1. Lu₂TaNbO₈ (P2, monoclinic): DFT (PBE) volume 12.5 Å³ per atom
2. Y₂ScAlN₄ (P2/m, monoclinic): r2SCAN meta-GGA volume 12.3 Å³ per atom
3. In₂Ga₃AlN₆ (Cm, monoclinic): AM05 volume 12.7 Å³ per atom
4. Ba₂P (R3̄m, rhombohedral): SevenNet-0 (machine-learned potential) (remark: doubtful: it relaxed to a cell whose proportions differ from the given one's by over 8%) volume 51.5 Å³ per atom
5. Li2CO3 (C2/m): PBE+D4 volume 9.1 Å³ per atom [experiment: Li2CO3 (C2/c): volume = 9.74 Å³/atom (diffraction)]
6. PdAu3 (Fm-3m): PET-MAD-S 1.6 (machine-learned potential) volume 17.2 Å³ per atom
7. BaCaF4 (R-3m): SevenNet-0+D3(BJ) (machine-learned potential) volume 17.0 Å³ per atom
8. Sn₂SiGeO₈ (Immm, orthorhombic): r2SCAN+rVV10 volume 10.2 Å³ per atom
9. hcp Mn (P63/mmc): DFT-LDA volume 10.1 Å³ per atom [experiment: Mn (I-43m): volume = 12.20 Å³/atom (diffraction)]
10. LaAsI₆ (R3, rhombohedral): PET-OMat-S+D3(BJ) (machine-learned potential) volume 41.1 Å³ per atom
11. KAgBr₂ (P3̄m1, trigonal): SevenNet-l3i5 (machine-learned potential) volume 30.7 Å³ per atom
12. W₃VO₈ (Cm, monoclinic): PET-OMat-S (machine-learned potential) (remark: doubtful: it relaxed to a cell whose proportions differ from the given one's by over 8%) volume 14.1 Å³ per atom
13. In₂B₂AsP₃ (Fmm2, orthorhombic): DFT (PBE) volume 18.7 Å³ per atom
14. ordered GaP₀.₅As₀.₅ (P3m1, trigonal): DFT (PBE) volume 22.2 Å³ per atom
15. cubic antiperovskite Ba3NSb (Pm-3m): MACE-MPA-0+D3(BJ) (machine-learned potential) volume 32.5 Å³ per atom
16. Ga2NAs (P3m1): MACE-MPA-0 (machine-learned potential) volume 17.3 Å³ per atom
17. gray As (R-3m): rev-vdW-DF2 volume 21.9 Å³ per atom [experiment: volume = 21.33 Å³/atom (78 K, diffraction)]
18. ordered In₀.₅Ga₁.₅O₃ (R3, rhombohedral): DFT (PBEsol) volume 10.4 Å³ per atom
19. Sn₃S₂ (P2₁/m, monoclinic): vdW-DF-cx volume 26.4 Å³ per atom
20. CrB₄ (Immm, orthorhombic): r2SCAN+rVV10 volume 7.3 Å³ per atom [experiment: volume = 7.45 Å³/atom (diffraction)]
21. t-BaSnF₄: PET-OMat-S+D3(BJ) (machine-learned potential) volume 17.5 Å³ per atom
22. HfV2H4 (I41/a): BLYP volume 8.5 Å³ per atom
23. Sr₇Mg (P6̄m2, hexagonal): PET-OMat-S (machine-learned potential) volume 50.0 Å³ per atom
24. KHg₂ (Imma, orthorhombic): DFT (PBE) volume 34.4 Å³ per atom [experiment: volume = 30.55 Å³/atom (diffraction)]
25. rutile-type NiF₂: MACE-MPA-0 (machine-learned potential) volume 11.3 Å³ per atom [experiment: volume = 11.11 Å³/atom (diffraction)]
26. rutile TiO₂ (P4₂/mnm, tetragonal): DFT (PBE) volume 10.6 Å³ per atom [experiment: volume = 10.40 Å³/atom (diffraction)]
27. FeB-type TiB: PET-OMat-S (machine-learned potential) volume 10.7 Å³ per atom [experiment: volume = 10.67 Å³/atom (diffraction)]
28. SnGeS4 (P2/m): PBE+D3(BJ) volume 20.9 Å³ per atom
29. PbGeSi₄N₈ (Pm, monoclinic): DFT (PBEsol) volume 11.9 Å³ per atom
30. GeSb₂Te₄ (R3m, rhombohedral): r2SCAN+rVV10 volume 31.3 Å³ per atom
31. K₂RbTi₃P₃Br₆ (P6̄2m, hexagonal): SevenNet-l3i5 (machine-learned potential) volume 29.8 Å³ per atom
32. Si: DFT (PBE) volume 20.4 Å³ per atom [experiment: volume = 20.02 Å³/atom (298 K, diffraction)]